DFT results

Calculations on Si substituting for Sn in ilmenite-type MgSnO3 (space group R-3) (1 in 8) with DFT (PBE) (remark: doubtful: it includes the strain energy of another functional's geometry) yield a ΔE_sub of -2.90 eV.

With DFT (PBEsol), we obtain for a thin film exposing the (101) face of cobalt distannide (about 8 Å thick, with Bi for the outermost Sn) a theoretical energy gap of 0.00 eV.

With rVV10, we obtain for a neutral native Mo interstitial in rhombohedral molybdenum diselenide (36-atom cell, Se-rich) a defect formation energy of 5.73 eV.

Calculations on a neutral single vacancy (site 2 of 3) in open-framework silicon (Si24) (36-atom cell) with DFT (r2SCAN) yield an average outward breathing displacement of the defect's nearest neighbours of -0.080 Å and a largest displacement of a host atom of 0.133 Å.

Calculations on Sn substituting for Pb (next to 2 S and 4 Se) in Pb2SSe (space group P4mm) (1 in 16) with DFT (r2SCAN) yield a theoretical maximum bandgap in the neighbourhood of the Fermi energy of 0.259 eV and a theoretical energy gap between occupied and unoccupied states of 0.259 eV. Measurements on undoped PbS0.5Se0.5 (alloy, Fm-3m) find a band gap of 0.33 eV (300 K).

With DFT (PBE), we obtain for a (110)-oriented orthorhombic titanium tin sulfide TiSnS4 surface (space group Imma) (10.2 Å film) a specific surface energy of 0.22 J/m2.

Calculations on cubic MnFe3 intermetallic (space group Pm-3m) with DFT (PBEsol) (remark: doubtful) yield a density of states within about 0.4 eV of the Fermi energy of 1.553 states/eV per atom, a G_VRH of 175.8 GPa, an aggregate Young's modulus Y (VRH) of 446.0 GPa, a mixing energy relative to Fe and Mn in the Fm-3m structure of -21.88 meV atom⁻¹, a VRH Poisson's ratio of 0.269 and a polycrystalline P-wave velocity of 7.747 km/s.

Calculations on a sheet of alpha-SnO (space group P4/nmm) (3 layers) with DFT (LDA) yield a cleavage energy of 0.58 J/m2.

Calculations on fluorite calcium fluoride with hybrid DFT (HSE06) yield a theoretical lowest direct bandgap of 9.762 eV. In the lab, it shows a smallest direct gap of 12.1 eV (far-UV reflectance).

With DFT (PBE), we obtain for tetragonal cesium palladium mercury chloride Cs2PdHgCl6 (space group I4/mmm) a cell volume per atom of 32.2 Å³ per atom. As measured, it has a volume of 30.03 Å³/atom (diffraction).

With DFT (r2SCAN), we obtain for Sn-site Bi in cubic ordered Sn0.5Ge0.5 (space group F-43m) (1 in 16) a density of states within about 0.4 eV of the Fermi energy of 0.120 states/eV per atom.

Calculations on beta-gallium(II) sulfide (space group P63/mmc) with r²SCAN+D3(BJ) yield an E_f of -0.84 eV atom⁻¹. As measured, it has a formation enthalpy of -209.3 kJ/mol (298 K).

With DFT (PBEsol), we obtain for a (0001) slab of rhombohedral Ta2MoCo9 intermetallic (space group R-3m) (6.1 Å film) a specific surface energy of 3.11 J/m2.

Calculations on Ge-site Si in cubic C7Ge (space group P-43m) (1 in 8) with DFT (PBEsol) (remark: doubtful: it includes the strain energy of another functional's geometry) yield a ΔE_sub of -2.22 eV.

With DFT (PBE), we obtain for the (10-10) surface of wurtzite ZnO (space group P63mc) (11.4 Å film) a specific surface energy of 0.86 J/m2.

Calculations on Nb-site Ti in rhombohedral CNNb2 (space group R-3m) (25% Ti) with WC yield a density of states within about 0.4 eV of the Fermi energy of 0.351 states/eV per atom.

Calculations on rhombohedral bismuth ruthenium oxide BiRuO3 (space group R3c) with MACE-MPA-0 (machine-learned potential) yield a cell volume per atom of 12.8 Å³ per atom.

Calculations on the (11-20) surface of α-Mg3Bi2 (space group P-3m1) (9.4 Å film) with PBE+D3(BJ) yield an electron affinity (EA) of 3.99 eV.

Calculations on a neutral Bi-on-In antisite in a sheet of BiInBr6 (under +2.4% of biaxial strain in its plane, 32-atom cell, from the pure elements) with PBE+D3 yield a defect formation energy of 0.51 eV.

Calculations on the (11-20) surface of K2PtSi2 (space group P-3m1) (5.7 Å film) with DFT (PBEsol) (remark: doubtful: it includes the strain energy of another functional's geometry) yield a specific surface energy of 0.23 J/m2.

Calculations on In-site Sn in rhombohedral ordered Al0.75In0.25 (space group R-3m) (under -1.5% of biaxial strain in the (111) plane, 25% Sn) with DFT (PBE) yield a density of states within about 0.4 eV of the Fermi energy of 0.421 states/eV per atom.

Calculations on orthorhombic ordered Ta0.5Nb0.5B (space group Amm2) with PET-OMAD-S (machine-learned potential) yield an E_f of -0.86 eV atom⁻¹.

With DFT (r2SCAN), we obtain for an atomically thin sheet of monoclinic ordered Hf0.5Zr0.5S2 (space group P2/m) (1 layer) an electron affinity (EA) of 5.26 eV.

With PET-OMAD-S (machine-learned potential), we obtain for trigonal tantalum molybdenum nitride TaMoN2 (space group P3m1) an E_f of -0.58 eV atom⁻¹.

With HSE06@PBE, we obtain for a neutral native C interstitial in cubic diamond (carbon) (32-atom cell) a theoretical maximum bandgap in the neighbourhood of the Fermi energy of 2.259 eV, a theoretical energy gap between occupied and unoccupied states of 2.259 eV, a net spin magnetization integrated over the cell of 2 Bohr magnetons and a highest spin moment of any atom of 0.284 Bohr magnetons. Experiment gives undoped C (diamond, Fd-3m) a band gap of 5.5 eV (300 K).

With rigid-ion Morse (force field), we obtain for a (110)-oriented tetragonal titanium orthosilicate surface (space group I41md) (6.6 Å film) a specific surface energy of 1.52 J/m2.

With DFT (PBE), we obtain for a (100)-oriented monoclinic scandium indium nitride Sc2InN3 surface (space group C2/m) (9.5 Å film) a VBM depth below vacuum of 3.88 eV.

With DFT (r2SCAN), we obtain for Ta substituting for Zr in ZrCoNiSi2 (space group I-4m2) (1 in 5) (remark: doubtful: it includes the strain energy of another functional's geometry) a ΔE_sub of 1.80 eV.

Calculations on a neutral vacant Al site (site 2 of 4) in monoclinic ordered In0.2Al0.8Sb (space group Cm) (30-atom cell) with hybrid DFT (HSE06) (remark: doubtful) yield a theoretical maximum bandgap in the neighbourhood of the Fermi energy of 0.912 eV, a net spin magnetization integrated over the cell of 0.003 Bohr magnetons and a highest spin moment of any atom of 0.003 Bohr magnetons.

With HSE06@PBE, we obtain for the (010) surface of Sr3As4 (space group Fdd2) (13.3 Å film) a VBM depth below vacuum of 3.71 eV.

With DFT (PBE), we obtain for a (110)-oriented tetragonal ordered KCl0.5Br0.5 surface (space group P4/mmm) (13.1 Å film) a specific surface energy of 0.10 J/m2.

Calculations on tetragonal ordered In0.5Al0.5Sb (space group P-4m2) (under -2.25% of biaxial strain in the (001) plane) with HSE06@PBE (remark: doubtful: the step to a band edge, which was taken from another method's bands, may not hold here) yield a theoretical maximum bandgap in the neighbourhood of the Fermi energy of 1.199 eV and a theoretical energy gap between occupied and unoccupied states of 1.199 eV.